First-principles data

Formula	Symmetry	Case	Theory	Computed VBM–CBM gap [eV]	expt.
trigonal AsB₃NSb	P3m1	-	HSE03	0.00	-
orthorhombic Br₂Cl₄Rb₂Ti	Imm2	-	DFT-PBEsol	1.50	-
ilmenite-type lithium metaarsenate	-	(0001) in-plane biaxial strain of +1.6%	HSE06@PBE	5.03	-
tetragonal CuO₂Zn	P4/nmm	-	SCAN	0.00	-
A15 trichromium silicide	-	P = 4 GPa	DFT-PBE	0.00	Cr3Si (A15, Pm-3n) at ambient pressure: band gap = 0 eV (metallic, no gap)
hexagonal MnTe (manganese monotelluride)	P6₃/mmc	(0001) in-plane biaxial strain of +3.6%	DFT (LDA)	0.00	MnTe (P63/mmc): band gap = 1.3 eV (roughly, an indirect gap, at liquid-helium temperature, on a bulk sample)
monoclinic Ga₅InP₆	Cm	+3% biaxial (001) strain at constant perpendicular cell length	PBE+rVV10L	0.65	-
monoclinic Mo₂SSe₂Te	P2₁/m	(001) in-plane biaxial strain of +1.2%	PBE+D3(BJ)	0.68	-